Calculated properties

Compound  Symmetry  experimental value  Method  Remark  Highest optical phonon frequency at Γ [cm⁻¹]
cubic spinel cadmium chromite  -  highest zone-centre phonon = 647 cm⁻¹ (cubic spinel, single crystal, 290 K, Raman scattering)  r²SCAN  without LO-TO splitting  691
tetragonal uranium ruthenium silicide (URu2Si2)  I4/mmm  highest zone-centre phonon = 434 cm⁻¹ (body-centred tetragonal, single crystal, 300 K, Raman scattering)  BLYP  without LO-TO splitting  382
rocksalt lithium bromide  Fm-3m  LiBr (Fm-3m): highest zone-centre phonon = 170 cm⁻¹ (film, far-infrared transmission)  AM05  without LO-TO splitting  157
silicon-I  -  highest zone-centre phonon = 520 cm⁻¹ (diamond cubic, single crystal, micro-Raman)  AM05  without LO-TO splitting  509
trigonal bismuth telluroiodide  P3m1  highest zone-centre phonon = 150 cm⁻¹ (trigonal layered ambient-pressure phase, single crystal, polarised Raman spectroscopy)  MS2  without LO-TO splitting  152
rhombohedral rubidium chlorate  R3m  -  PBE+D3  without LO-TO splitting  901
berndtite (tin disulfide)  P-3m1  highest zone-centre phonon = 339 cm⁻¹ (single crystal, room-temperature far-infrared reflectivity)  BEEF-vdW  without LO-TO splitting  328
inverse spinel magnesium ferrite  Imma  -  PBEsol, harmonic, on the crystal relaxed again in that  without LO-TO splitting  626
tetragonal C12A7  I-4  -  r2SCAN, harmonic  without LO-TO splitting  933
cesium silver bismuth bromide double perovskite  -  highest zone-centre phonon = 177 cm⁻¹ (by Raman spectroscopy, on a single crystal)  r2SCAN0  without LO-TO splitting  181
zinc-blende GaSb  F-43m  highest zone-centre phonon = 226 cm⁻¹ (by Raman scattering, on a bulk sample)  revPBE  without LO-TO splitting  205
γ-copper iodide  F-43m  highest zone-centre phonon = 133 cm⁻¹ (single crystal, 80 K, Raman)  HSEsol  without LO-TO splitting  137
hexagonal barium manganite  P63mc  highest zone-centre phonon = 663 cm⁻¹ (polycrystal, 300 K, infrared reflectivity)  vdW-DF3-opt2  without LO-TO splitting  656
delafossite copper indium oxide  -  highest zone-centre phonon = 678 cm⁻¹ (3-layer polytype, powder, Raman)  HSEsol  without LO-TO splitting  697
RbFeMo2O8  P-3m1  -  r2SCAN+D4  without LO-TO splitting  978
hcp zinc  P63/mmc  highest zone-centre phonon = 4.57 THz (hcp, 80 K, Γ3+ mode)  RPBE  without LO-TO splitting  118
YAG (Y3Al5O12)  Ia-3d  highest zone-centre phonon = 857 cm⁻¹ (garnet, powder, 300 K, Raman spectroscopy)  r²SCAN  without LO-TO splitting  867
Ti2AlC MAX phase  P63/mmc  -  PET-MAD, harmonic, on a structure that the potential relaxed and DFT didn't  without LO-TO splitting  629
ferroelectric sodium nitrite  -  highest zone-centre phonon = 1320 cm⁻¹ (ferroelectric, 298 K, A1 internal mode nu1, only TO modes listed)  rev-vdW-DF2  without LO-TO splitting  1308
MgAl2O4 spinel  Fd-3m  highest zone-centre phonon = 768 cm⁻¹ (cubic spinel, single crystal, confocal Raman)  AM05  without LO-TO splitting  741
ceria (CeO2)  Fm-3m  highest zone-centre phonon = 462 cm⁻¹ (cubic fluorite, powder, Raman spectroscopy)  PBEsol  without LO-TO splitting  434
Li3NiCoMnO6  C2  -  optB88-vdW  without LO-TO splitting  576
rocksalt europium telluride  -  EuTe (Fm-3m): highest zone-centre phonon = 110 cm⁻¹ (at 5 K, by far-infrared transmission, on a film)  PBE0  without LO-TO splitting  101
gahnite (zinc aluminate)  -  highest zone-centre phonon = 758 cm⁻¹ (single crystal, Raman)  r²SCAN  without LO-TO splitting  781